DFT results

CsInCl4 in I4_1/a, #88 by r²SCAN → r2SCAN band gap without spin-orbit coupling 4.44 eV
CsCO3 in P2_1/c, #14 by r²SCAN → r2SCAN band gap without spin-orbit coupling 4.91 eV
K2HfI2Br4 in I4/mmm by r²SCAN → r2SCAN band gap without spin-orbit coupling 3.01 eV
K2NaGaAs2 in Ibam, #72 by r²SCAN → r2SCAN band gap without spin-orbit coupling 1.50 eV
YIrZn4 in F-43m, #216 by r²SCAN → r2SCAN band gap without spin-orbit coupling 0.84 eV
RbNaThBr6 in P-31c, #163 by r²SCAN → r2SCAN band gap without spin-orbit coupling 4.57 eV
LaAlO3 in Cmcm, #63 by r²SCAN → r2SCAN band gap without spin-orbit coupling 5.01 eV; vs experiment: LaAlO3 (rhombohedral perovskite, R-3c): band gap 5.5 eV (single crystal, 300 K, VUV optical absorption)
Li2CaAt4 in C2/m, #12 by r²SCAN → r2SCAN band gap without spin-orbit coupling 3.46 eV
Cs3Ta2AsS11 in P2_1/c, #14 by r²SCAN → r2SCAN band gap without spin-orbit coupling 2.07 eV
LiSrPO4 in P6_1, #169 by r²SCAN → r2SCAN band gap without spin-orbit coupling 5.92 eV
TiF4 in I4/mmm, #139 by r²SCAN → r2SCAN band gap without spin-orbit coupling 3.43 eV
Rb4OTe in Cmcm, #63 by r²SCAN → r2SCAN band gap without spin-orbit coupling 1.49 eV
beta-GaBr2 by r²SCAN → r2SCAN band gap without spin-orbit coupling 3.58 eV
Rb2ZnSnCl6 in P1, #1 by r²SCAN → r2SCAN band gap without spin-orbit coupling 3.55 eV
C8H7N3O in P2_1/c, #14 by r²SCAN → r2SCAN band gap without spin-orbit coupling 3.45 eV
C4H2BrIN2 in Pnma, #62 by r²SCAN → r2SCAN band gap without spin-orbit coupling 3.08 eV
YbClF in P4/nmm, #129 by r²SCAN → r2SCAN band gap without spin-orbit coupling 0.96 eV
C16H4F10N4 in P-1, #2 by r²SCAN → r2SCAN band gap without spin-orbit coupling 2.26 eV
C6H9NO7S in P-1, #2 by r²SCAN → r2SCAN band gap without spin-orbit coupling 3.24 eV
C18H22Cl4N6O4Pt in P-1 by r²SCAN → r2SCAN band gap without spin-orbit coupling 2.21 eV
Rb2CaBe2Se4 in C2/m, #12 by r²SCAN → r2SCAN band gap without spin-orbit coupling 2.90 eV
C8H20Cl3NPd in C2/m by r²SCAN → r2SCAN band gap without spin-orbit coupling 1.94 eV
KVO2(SO4) in P212121 by r²SCAN → r2SCAN band gap without spin-orbit coupling 2.04 eV
C6H4N3Cl in P-1, #2 by r²SCAN → r2SCAN band gap without spin-orbit coupling 2.99 eV